DFT results

We ran r²SCAN+U on SrFe2SiO5 [#15] and found that its largest atomic magnetic moment is 3.33 Bohr magnetons, its net magnetization is 0.00 T and its energy of the lowest non-ferromagnetic order relative to the ferromagnetic state is -39 meV per magnetic atom.

When K2TaTcO5F [#65] is calculated with DFT-r2SCAN, the largest atomic magnetic moment is 1.32 Bohr magnetons, the net magnetization is 0.00 T and the energy of the lowest non-ferromagnetic order relative to the ferromagnetic state is -429 meV per magnetic atom.

When Sr4ON2 [#10] is calculated with DFT-r2SCAN, the largest atomic magnetic moment is 0.25 Bohr magnetons, the net magnetization is 0.00 T, the absolute spin polarisation at the Fermi level is 0.00 % and the energy of the lowest non-ferromagnetic order relative to the ferromagnetic state is -73 meV per magnetic atom.

When Y2MnCo8Cu [#187] is calculated with DFT-r2SCAN, the largest atomic magnetic moment is 3.22 Bohr magnetons, the net magnetization is 1.08 T, the absolute spin polarisation at the Fermi level is 63 % and the energy of the lowest non-ferromagnetic order relative to the ferromagnetic state is 116 meV per magnetic atom.

When MnV5N3H [Cm] is calculated with DFT-r2SCAN, the largest atomic magnetic moment is 2.93 Bohr magnetons, the net magnetization is 0.00 T, the absolute spin polarisation at the Fermi level is 0.00 % and the energy of the lowest non-ferromagnetic order relative to the ferromagnetic state is -17.7 meV per magnetic atom.

When ZrMo2O5 [#2] is calculated with DFT-r2SCAN, the largest atomic magnetic moment is 0.31 Bohr magnetons, the net magnetization is 0.00 T and the absolute spin polarisation at the Fermi level is 3 %.

We ran r²SCAN+U on Sr2YCrO5 [#129] and found that its largest atomic magnetic moment is 2.29 Bohr magnetons, its net magnetization is 0.00 T and its energy of the lowest non-ferromagnetic order relative to the ferromagnetic state is -1.7 meV per magnetic atom.

We ran DFT-r2SCAN on CaNiSnN2 [Pm] (remark: the magnetic order is undecided) and found that its largest atomic magnetic moment is 0.88 Bohr magnetons, its net magnetization is 0.12 T, its absolute spin polarisation at the Fermi level is 51 % and its energy of the lowest non-ferromagnetic order relative to the ferromagnetic state is 0.0 meV per magnetic atom.

When Na2La2TaV3O12 [C2] is calculated with DFT-r2SCAN, the largest atomic magnetic moment is 1.14 Bohr magnetons, the net magnetization is 0.00 T and the energy of the lowest non-ferromagnetic order relative to the ferromagnetic state is -2 meV per magnetic atom.

We ran r²SCAN+rVV10 on Gd2SnO4 [#14] and found that its largest atomic magnetic moment is 6.86 Bohr magnetons, its net magnetization is 0.00 T and its energy of the lowest non-ferromagnetic order relative to the ferromagnetic state is -4 meV per magnetic atom.

When SmBe2ScS5 [#8] is calculated with r²SCAN+rVV10 (remark: 4f moments left out; the magnetic order is undecided), the largest atomic magnetic moment is 0.19 Bohr magnetons, the net magnetization is 0.00 T, the absolute spin polarisation at the Fermi level is 13 % and the energy of the lowest non-ferromagnetic order relative to the ferromagnetic state is 2 meV per magnetic atom.

When BiNi2ScO6 [R3] is calculated with r²SCAN+U, the largest atomic magnetic moment is 1.68 Bohr magnetons, the net magnetization is 0.00 T and the energy of the lowest non-ferromagnetic order relative to the ferromagnetic state is -27 meV per magnetic atom.

We ran r²SCAN+U+rVV10 on Cu2GeO4 [#88] and found that its largest atomic magnetic moment is 0.69 Bohr magnetons, its net magnetization is 0.00 T and its energy of the lowest non-ferromagnetic order relative to the ferromagnetic state is -30 meV per magnetic atom. In experiments on Cu2GeO4 (I41/amd), the ordered moment is 0.89 μB (for Cu, 2 K, neutron powder diffraction).

We ran r²SCAN+rVV10 on Ag2BiGeO5 [#2] and found that its largest atomic magnetic moment is 0.37 Bohr magnetons, its net magnetization is 0.00 T and its energy of the lowest non-ferromagnetic order relative to the ferromagnetic state is -24.5 meV per magnetic atom.

When BiFeInTe4 [#2] is calculated with r²SCAN+rVV10, the largest atomic magnetic moment is 2.99 Bohr magnetons, the net magnetization is 0.00 T, the absolute spin polarisation at the Fermi level is 0.00 % and the energy of the lowest non-ferromagnetic order relative to the ferromagnetic state is -18 meV per magnetic atom.

When Sr3NiO4 [#167] is calculated with r²SCAN+U (remark: the magnetic order is undecided), the largest atomic magnetic moment is 1.46 Bohr magnetons, the net magnetization is 0.00 T and the energy of the lowest non-ferromagnetic order relative to the ferromagnetic state is 0.0 meV per magnetic atom.